At the CHGNet 0.3.0 (machine-learned potential) level, α-cesium chloride (-0.75% equibiaxial strain in (001)) shows a mean atomic volume of 37.3 Å³ per atom. Measurements on unstrained CsCl (Pm-3m) find a volume of 35.04 Å³/atom (diffraction).